DFT results

| Crystal | Space group | System | Functional | Result | measured |
|---|---|---|---|---|---|
| Ni$_9$Al$_2$Ge | P4/mmm | (100)-plane biaxial strain: +2.25% | PBEsol | lattice constant c 10.81 Å; density 8.178 g/cm³; mean distance to the nearest neighbour 2.477 Å; shortest distance from Ni to its first shell of neighbours 2.475 Å; longest distance from Ni to its first shell of neighbours 2.554 Å; strain normal to the (100) plane -2.914 % | - |
| rock-salt ZrN | - | - | PBEsol | bulk modulus 271 GPa | bulk modulus 248 GPa |
| InSbSeTe$_2$ | Cm | - | r²SCAN | hole mass (harmonic mean over directions) 0.428 m_e | - |
| beta′-AgZn | Pm-3m | - | PET-OMAD-S (machine-learned potential) | volume 15.1 Å³ per atom | volume 15.72 Å³/atom (diffraction) |